compound; space group; system; functional; result; observed
Co₂Ni₃Si₁₀; Immm; -; GFN1-xTB (tight binding); cell volume per atom 14.3 Å³ per atom; -
Sr₂TiRuO₆; I4/m; -; DFT (PBE); cell volume per atom 12.3 Å³ per atom; -
LiZr2NiIn; Cmmm; -; AM05; electronic density of states near the Fermi level (within about 0.2 eV) 0.858 states/eV per atom; -
FeNi₃Si₂; P3̄m1; at 12 gigapascals; DFT (PBE); magnetization M 0.13 μ_B/atom; -
K₃Sb₂Cl₉; P321; (0001)-plane biaxial strain: -3%; r2SCAN meta-GGA; εzz (z normal to the (0001) plane) 2.171 %; -
InAlPAs; R3m; -; PBEsol+D3(BJ); cell volume per atom 23.4 Å³ per atom; -
La₅Pb₃; P6₃/mcm; keeping the La₅Sn₃ lattice; DFT (PBE); electronic density of states near the Fermi level (within about 0.4 eV) 1.075 states/eV per atom; -
Mo; Fm3̄m; -; r2SCAN meta-GGA; cell volume per atom 15.9 Å³ per atom; Mo (Im-3m): volume 15.58 Å³/atom (diffraction)
PbSnCl4; -; sheet, +4% uniaxial strain along a shortest lattice vector, other dimensions held; r2SCAN meta-GGA; ionization energy 6.99 eV; -
Sb; P6₃/mmc; -; PET-OMat-S (machine-learned potential); cell volume per atom 30.6 Å³ per atom; volume 25.11 Å³/atom (diffraction)
Fe₄CoO₅; I4/mmm; under +4.5% shear between [110] and [001]; DFT (PBEsol); magnetization M 1.90 μ_B/atom; -
AlIr; R3̄m; keeping the AlCu lattice; DFT-LDA; "electronic density of states near the Fermi level (within about 0.2 eV) 0.453 states/eV per atom; avg. Fermi velocity vF 7.691 10⁵ m/s"; -